Calculated properties

SrCeAlO4 [I4mm] by PET-OMat-S (machine-learned potential) => volume 12.7 Å³ per atom
Eu2HfZrO6 [Fm-3m] by PBE+U => volume 14.3 Å³ per atom
ordered Ta0.5Nb0.5AsO5 [Pm] by PBE => volume 14.0 Å³ per atom
BaSrCaMgSi2O8 [P3m1], -1.5% uniaxial deformation along [0001] by rigid-ion Morse (force field) => volume 13.0 Å³ per atom
CdHgSe2 [P-4m2] by MS2 => volume 29.0 Å³ per atom
Ag2In [Pmm2], -1.2% biaxial strain in the (100) plane by PBE+D3 => volume 19.2 Å³ per atom
ordered CdS0.8Se0.2 [Cm], (010) biaxial strain, ε = +3% by Stillinger-Weber (force field) => volume 26.5 Å³ per atom
FeCoMn2 [F-43m], (111) biaxial strain, ε = -2% by PBE => volume 11.1 Å³ per atom
L12 Fe3Pt [Pm-3m] by MACE-MPA-0 (machine-learned potential) => volume 13.1 Å³ per atom; vs lab value: volume = 14.49 Å³/atom (diffraction)
manganese arsenide [P6_3/mmc], initial space group P63/mmc by optB88-vdW => volume 15.8 Å³ per atom; vs lab value: MnAs (Pnma): volume = 16.73 Å³/atom (diffraction)
Al2Te3 [P61] by PET-OMAD-S+D3(BJ) (machine-learned potential) => volume 28.8 Å³ per atom
1T-HfS2 [P-3m1] by CHGNet 0.3.0+D3(BJ) (machine-learned potential) => volume 21.9 Å³ per atom
PdNi [P-6m2], (10-10) biaxial strain, ε = +0.75% by MEAM (force field) => volume 13.3 Å³ per atom
TaMoSSe3 [P3m1] by rev-vdW-DF2 => volume 20.6 Å³ per atom
L12 NbRu3 [Pm-3m], at 5 gigapascals by MACE-MPA-0 (machine-learned potential) => volume 14.8 Å³ per atom
ordered CdS0.5Te0.5 [P3m1], ordered, space group P3m1, 38% unlike pairs by r2SCAN => volume 30.1 Å³ per atom
Ga2Al4SbAs5 [P3m1] by PBE => volume 25.2 Å³ per atom
marcasite-type ruthenium diphosphide by PBE => volume 14.7 Å³ per atom; vs lab value: volume = 14.42 Å³/atom (diffraction)
ordered AlP0.875Sb0.125 [Cm] by PET-OMat-S (machine-learned potential) => volume 21.9 Å³ per atom
AlB3P4 [P-43m] by TPSS => volume 13.9 Å³ per atom
Li8Te3O [Pm-3m] by PBE => volume 18.7 Å³ per atom
wurtzite gallium arsenide by PBE+D3(BJ) => volume 23.3 Å³ per atom; vs lab value: GaAs (F-43m): volume = 22.59 Å³/atom (diffraction)
ordered Ge0.5SiSn0.5C [P3m1] by PET-MAD-S 1.6 (machine-learned potential) => volume 15.4 Å³ per atom
barium hafnium sulfide [Pm-3m] by PBE => volume 25.0 Å³ per atom
GeHfO4 [Cmmm] by MACE-MPA-0+D3(BJ) (machine-learned potential) => volume 11.0 Å³ per atom; vs lab value: GeHfO4 (I41/a): volume = 10.34 Å³/atom (diffraction)
YLuAl2O6 [P-3m1], (0001) biaxial strain, ε = +2% by PBE => volume 11.8 Å³ per atom
TaTiCN [P4/mmm] by LDA => volume 10.0 Å³ per atom
Li4CuCoO4 [P2/m], +1% biaxial strain in the (001) plane by MACE-MPA-0 (machine-learned potential) => volume 9.9 Å³ per atom
Pt3In3Sn2 [Pmm2], (100) biaxial strain, ε = -1% by MACE-MPA-0 (machine-learned potential) => volume 22.8 Å³ per atom
PbZnSe2 [R3m], at 3 GPa by PBEsol => volume 27.1 Å³ per atom
ordered AlP0.375As0.625 [R3m] by PET-MAD-S 1.6+D3(BJ) (machine-learned potential) => volume 21.7 Å³ per atom
MgGe2ZrO5 [P3m1], (0001) biaxial strain, ε = +0.75% by r2SCAN+rVV10 => volume 15.2 Å³ per atom